First-principles data

cinnabar (mercury sulfide) in P3_221, under biaxial strain of -1% in the (0001) plane by revPBE+D3(BJ) => theoretical band gap 0.86 eV; vs experiment: unstrained HgS (P3121): band gap = 2.0 eV (red form)
zirconium platinum silicide Zr3PtSi4 in Pm by SevenNet-0 (machine-learned potential) => shear modulus (Hill average) 36.21 GPa, Young's modulus (Hill average) 98.88 GPa, Poisson's ratio (Hill average) 0.366, longitudinal speed of sound in a polycrystal 4.962 km/s, transverse speed of sound in a polycrystal 2.284 km/s, elastic Debye temperature 295.8 K
intermetallic PtNi4 in R-3m, (0001) biaxial strain, ε∥ = +2%, ε⊥ = 0 by EAM (force field) => energy relative to the unstrained cell 11.33 meV/atom, mean in-plane stress, positive in tension 7.280 GPa
CuInRbKCl6 in F-43m by PBEsol+D3 (remark: doubtful: it includes the strain energy of another functional's geometry) => energy of formation -1.62 eV/atom
rubidium potassium magnesium fluoride RbKMg2F6 in P4/mmm by PBEsol => density 3.649 g/cm³, mean distance to the nearest neighbour 2.173 Å, lattice constant a 4.028 Å, lattice constant c 8.055 Å, mean distance from the Mg site to its 6 nearest neighbours 2.014 Å
mercury zinc sulfide HgZn3S4 in P3m1, under biaxial strain of +0.75% in the (0001) plane by LDA => theoretical smallest direct gap 0.615 eV
AuCuCd4Sn4 in C2 by PBE => density of states within about 0.2 eV of the Fermi level 0.452 states/eV per atom
beryllium zinc sulfide BeZnS2 in P3m1 by PBE => lowest optical phonon at the zone centre (negative if imaginary) 110.3 cm⁻¹, mean electronic relative permittivity 5.537
Ga2NP in P3m1 by PBEsol => lowest optical phonon at the zone centre (negative if imaginary) 89.17 cm⁻¹
PdNiCoPtSi8 in R3m by PET-OMat-S (machine-learned potential) => shear modulus (Hill average) 34.95 GPa, Young's modulus (Hill average) 97.04 GPa, elastic constant C11 197.8 GPa, elastic constant C12 115.8 GPa, elastic constant C13 119.3 GPa, elastic constant C33 198.2 GPa
ScSbSe2Te in R3m by optB88-vdW => volume 28.2 Å³/atom
indium monosulfide, free-standing 2D crystal, uniaxial strain of +1.2% parallel to the shortest primitive vector by PBE+D3(BJ)+SOC => theoretical band gap 1.89 eV
hafnium zirconium niobium nitride HfZr2Nb2N5 in Cm by PET-MAD-S 1.6 (machine-learned potential) => bulk modulus 220 GPa
Al3B5N8 in P3m1 by PBE+D3(BJ) => volume 10.0 Å³/atom
wurtzite mercury telluride in P6_3mc by PBE => volume 36.8 Å³/atom; vs experiment: HgTe (F-43m): volume = 33.70 Å³/atom (diffraction)
CsRbBr2 in P4/mmm, on the lattice of CsRbCl2 by PBEsol (remark: doubtful) => hole mass (harmonic mean over directions) 0.846 m_e
WTaS2Se2 in P3m1, pressurized to 6 GPa by LDA => volume 17.3 Å³/atom
mercuric bromide, free-standing 2D crystal by PBE+D3(BJ) => theoretical band gap 2.30 eV
bayerite (H3AlO3), under biaxial strain of -3% in the (100) plane by PBE+D3 => mean electron mass 0.44 m_e
cesium lanthanum titanium selenide CsLaTi2Se6 in P-6m2, cell parameters taken from CsLaZr2Se6 by LAK => density of states within about 0.2 eV of the Fermi level 0.182 states/eV per atom
indium gallium telluride InGaTe2, free-standing 2D crystal by r2SCAN (remark: doubtful) => ionization energy 5.62 eV
titanium nickel silicide TiNiSi4 in P4/mmm by PBEsol => lowest optical phonon at the zone centre (negative if imaginary) 214.4 cm⁻¹
diamond (carbon) by PBE => bulk modulus 436 GPa; vs experiment: bulk modulus = 460 GPa (diamond)
intermetallic FeAu2Ni in P4/mmm by EAM (force field) (remark: not the ground state) => volume 14.1 Å³/atom